First-principles data

Calculations on a (104) slab of tetragonal chalcocite (Cu₂S) with DFT (r2SCAN) yield a surface energy σ of 0.48 J/m2.
Calculations on NaGa₂GeAs₂P [R3m] (temperature: 300) with Boltzmann equation in PET-MAD, on a structure that the potential relaxed and DFT didn't yield a mean LTC at 300 K (phonon Boltzmann equation, machine-learned force field) of 5.76 W m⁻¹ K⁻¹, a highest principal lattice thermal conductivity at 300 K from the Peierls–Boltzmann equation with a machine-learned force field of 7.89 W m⁻¹ K⁻¹, a Boltzmann-transport lattice thermal conductivity κ_l along the poorest-conducting direction at 300 K from a machine-learned force field of 1.48 W m⁻¹ K⁻¹, a κ_L anisotropy (max/min) at 300 K from the phonon BTE with an ML potential of 5.33, a κ_L,avg (300 K, isotopically pure, BTE, MLIP) of 5.86 W m⁻¹ K⁻¹ and a phonon ⟨Γ/ω⟩ at 300 K (MLIP, BTE) of 1.26 %.
With r²SCAN, for the best-conducting or the mean polarisation, we obtain for Sc₅Zr₂TiN₈ [R-3m] a lowest plasmon energy ħω_p (highest-conductivity or averaged polarization) of 1.97 eV.
With r²SCANh, we obtain for GaVO₄ [C2/m] a calculated VBM–CBM gap of 3.47 eV.
Calculations on Ba₂HfTa₂O₆(BO₃)₂ [R-3] with r²SCANh yield a calculated direct gap E_g^dir of 5.72 eV, a calculated band gap with SOC of 5.49 eV, a theoretical density of 6.44 g cm⁻³ and a formation energy with respect to competing phases of 7 meV atom⁻¹.
Calculations on delafossite CuAlO₂ [R-3m] (temperature: 300) with DFT (r2SCAN) yield an isotopically pure average lattice thermal conductivity at 300 K (r2SCAN, BTE) of 63.82 W m⁻¹ K⁻¹, a four-phonon contribution to the total scattering rate of heat-carrying phonons at 300 K (BTE, r2SCAN) of 8.5 % and a mean free path above which phonons carry half of the heat at 300 K (Boltzmann transport, r²SCAN) of 86.9 nm.
With DFT (r2SCAN), we obtain for Cu₃BS₄ [I-42m] a V/N of 15.7 Å³ per atom.
With G0W0 with the Bethe-Salpeter equation (from r²SCAN), we obtain for ilmenite-type TiSnO3 [R-3] a lowest direct exciton energy (G0W0+BSE) of 3.03 eV and a calculated E_b of the optical-gap exciton of 0.27 eV.
Calculations on Bi₂OF₄ [P2₁/m] with hybrid DFT (HSE06) yield a calculated direct gap E_g^dir of 5.24 eV.
Calculations on NiTa₂O₆ [Pbcn] with derived from displacements and Berry phases for the dielectric response (r²SCAN) yield an average frequency ω_avg of the polar lattice vibrations of 118 cm^-1.
With r²SCAN+rVV10, we obtain for InAl4As5 [I-4m2] a net spin moment of 0.00 μB/atom.
Calculations on t-Na₃PS₄ with r²SCAN+rVV10 yield a V/N of 20.8 Å³ per atom. Experiment gives it a volume of 21.44 Å³/atom (300 K, diffraction).
Calculations on NaAlSb₄ [Pnma] (temperature: 300) with r²SCAN+rVV10 yield a c-axis κ_lat at 300 K from first-principles Boltzmann transport (r²SCAN) of 0.47 W m⁻¹ K⁻¹.
With DFT (r2SCAN), we obtain for GdB₃O₆ [P2₁/c] a calculated direct gap E_g^dir of 5.10 eV.
Calculations on Sc₁₂Ti₅N₁₈ [P-1] (double counting: following, bands: r2scan, kelvin: 600, wavelength: 5000) with r²SCAN+DMFT at 600 K with no U on the anions yield a band gap in the paramagnetic state (DMFT optics) of 0.0 eV, a R(5000 nm) from DMFT of 92 %, an α(5000 nm) from DMFT of 29.4 per μm, a ∫σ_DMFT(ω)dω/∫σ_band(ω)dω for ħω below 0.5 eV of 101 %, a DMFT solar absorptance of a flat surface of 69 % and a light transmittance τ_v (metal film, thickness 10 nm, DMFT) of 62 %.
Calculations on Zn₂GeSiSb₄ (100) [I-4] with DFT (r2SCAN) yield a surface energy σ of 0.61 J/m2.
Calculations on Y₁₅Bi₄Mg₅AsSe₁₅ [R-3m] with r²SCAN+rVV10 yield a G of 36 GPa and an elastic modulus of 93 GPa.
Calculations on GdYO2Se [P3m1] with hybrid DFT (HSE06) yield a calculated VBM–CBM gap of 3.20 eV.
With DFT (r2SCAN), we obtain for YSc2ZrTiN5 [R3m] a net spin moment of 0.00 μB/atom.
Calculations on Rb₅Cu₅O₈(O₂)₂ (110) [C2/m] with r²SCAN+U yield a VBM depth below vacuum of 4.37 eV.
Calculations on Hg₂ZnCl₄ [Pnma] with r²SCAN+rVV10 yield a net spin moment of 0.00 μB/atom.
With DFT (r2SCAN), we obtain for Ta₂MoC₃ [P6₃/mmc] a net spin moment of 0.00 μB/atom.
Calculations on La3Ge6N11 [P4bm] with DFT (r2SCAN) yield an E_f of -0.70 eV per atom.
Calculations on BaCeO₃ [R-3] with DFT (r2SCAN) yield a calculated VBM–CBM gap of 2.61 eV. As measured, BaCeO3 (Pnma) has an optical gap of 3.1 eV (powder, onset of absorption edge, air-annealed, optical transmission).
Calculations on wurtzite LiF with DFT (r2SCAN) yield a high-frequency dielectric constant of 1.83, a frequency of the lowest-lying optic mode at the zone centre of 152 cm^-1, a frequency of the highest optical mode at the Γ point (LO–TO splitting included) of 690 cm^-1 and an average frequency ω_avg of the polar lattice vibrations of 445 cm^-1. Experiment gives LiF (cubic, Fm-3m) an electronic permittivity of 1.9.
With r²SCAN with independent particles and HSE06's gap, at long wavelengths, we obtain for Pb₂HfTiO₆ [R3] an IPA birefringence Δn(0) in the static limit of 0.075 and a long-wavelength refractive index (IPA) of 1.99.
Calculations on Rb₆PdGe₄Cl₂₄ (110) [Cm] with r²SCAN+rVV10 yield a surface energy σ of 0.17 J/m2.
Calculations on Li₇V₂O₆F₃ [C2/m] with r²SCAN+U yield a theoretical density of 3.34 g cm⁻³ and a formation energy with respect to competing phases of 22 meV atom⁻¹.
With HSE06, on the structure from r²SCAN, of the electrons alone, at long wavelengths, we obtain for GdAlNb₂O₆ [Ima2] a birefringence at the HSE06 level of 0.953 and a n_HSE06 of 2.637.
Calculations on Ti3Ta [Fm-3m] with r²SCAN+rVV10 yield a net spin moment of 0.35 μB/atom.
Calculations on NbVO₄ [I4₁md] with r²SCAN+U+rVV10 yield an E_f of -2.82 eV per atom.
With DFT (r2SCAN), we obtain for Y₂S₃ [Pnma] (carriers: electrons, per-atom: 0.1) a r2SCAN-calculated critical temperature for superconductivity at an electron doping level of 0.1 per atom of 0.5 K, an anisotropic T_c at a doping of 0.1 electrons per atom (r2SCAN) of 0.5 K, a λ (r2SCAN, electron doping of 0.1 e/atom) of 0.36 and a r2SCAN logarithmically averaged phonon energy ħω_log with 0.1 added electrons per atom of 19.3 meV.